Calculated properties

Crystal  Symmetry  measured  Theory  Result
BeP₂O₆ (beryllium metaphosphate)  P4₃2₁2, No. 96  BeP2O6 (P21/c): volume = 11.51 Å³/atom (diffraction)  a learned potential, on a structure that the potential relaxed and DFT didn't  volume after relaxation with a machine-learning interatomic potential instead of DFT 11.46 Å3/atom; MLFF formation energy E_form of the MLFF-optimised structure without DFT re-optimisation -2.632 eV atom⁻¹; MLP-predicted formation energy with respect to competing phases for a structure relaxed by the MLP only, without DFT 16 meV per atom
LiMgF₃  Pnma, No. 62  -  DFT (r2SCAN)  calculated smallest direct band-gap energy E_g,dir 8.46 eV
NbMoB₃  Cmcm, No. 63  -  DFT (r2SCAN)  −ε_1/ε_2 at 450 nm 0.19; power reflection coefficient at 450 nm 52 %; variation of reflectance R with polarisation at 450 nm 6 points
LiNi₃O₄  Pm3̄m, No. 221  -  a learned potential, Reuss's bound at 300 K, on a structure that the potential relaxed and DFT didn't  Reuss bulk modulus at 300 K from a machine-learning interatomic potential 188.7 GPa